KIO3 (space group Pc) by r2SCAN+rVV10 → volume 17.1 Å³/atom [measured: KIO3 (P1): volume = 17.78 Å³/atom (diffraction)]
Sr2Tl2N (space group Pmmn) by rev-vdW-DF2 → magnetic moment 0.00 μB/atom